First-principles data

## RuCo3Ag (R3m)
DFT-PBEsol results
V/N: 12.4 Å³/atom

## lanthanum yttriate (#74), (100) in-plane biaxial strain of +2%, no out-of-plane cell relaxation
HLE16 results
direction-averaged hole mass mh (harmonic mean): 1.654 m0

## SrLa2Te2F4 (#139), +1% axial strain in the [001] direction
DFT-HSE06 results
calculated direct band gap: 1.367 eV

## Ag2SnSiTe4 (#5)
PET-MAD-S 1.6 (machine-learned potential) results
V/N: 33.9 Å³/atom

## Ta2NbTe4 (#6)
optPBE-vdW results
calculated bandgap energy: 0.00 eV

## Li2CdPbO4 (#74), ordered, space group Imma, 62% unlike pairs
DFT-PBEsol results
DOS within ~0.4 eV of EF: 0.369 states/eV per atom
relative energy E_rel (reference: P2/m ordering): 97.06 meV atom⁻¹

## InGaS3 (#169)
DFT-HSE06 results
calculated direct band gap: 3.272 eV
measured: band gap 2.73 eV (imaging spectroscopic ellipsometry)

## MgAg2MnO4 (#10)
mBJ results
net magnetic moment μ: 0.38 μ_B/atom

## Mg4Pd3Cd (#166)
DFT-r2SCAN results
DOS within ~0.2 eV of EF: 0.344 states/eV per atom
isotropic shear modulus μ (Hill approximation): 31.03 GPa
E_Hill: 83.26 GPa
elastic modulus C11: 148.9 GPa
elastic modulus C12: 66.51 GPa
elastic modulus C13: 49.49 GPa

## WPtSe2Te2, two-dimensional crystal
DFT-PBEsol results
DOS within ~0.2 eV of EF: 0.454 states/eV per atom

## WSSe (#187)
GFN1-xTB (tight binding) results
remark: doubtful: it relaxed to a cell whose proportions differ from the given one's by over 8%
direction-averaged hole mass mh (harmonic mean): 1.159 m0

## Ga2AlB2N5 (#160), P = 6 GPa
HSE06+BSE results
refractive index at 589 nm including excitonic effects: 2.295

## Sc6ZnS2 (P-62m)
PET-OMat-S (machine-learned potential) results
elastic modulus C11: 64.79 GPa
elastic modulus C12: 117.6 GPa
elastic modulus C13: 58.76 GPa
elastic modulus C33: 85.50 GPa
elastic modulus C44: 57.44 GPa

## AlRhH6 (#166)
DFT-HSE06 results
remark: doubtful: it includes the strain energy of another functional's geometry
formation enthalpy: 0.22 eV per atom

## La4GeSi3 (#25), +0.75% isotropic strain within the (001) plane
DFT-HSE06 results
V/N: 26.3 Å³/atom

## NpNi2Si2 (#139), (110) in-plane biaxial strain of +2.25%, no out-of-plane cell relaxation
DFT-PBEsol results
remark: doubtful
elastic strain energy: 15.83 meV atom⁻¹
avg. in-plane stress (+ = tension): 7.315 GPa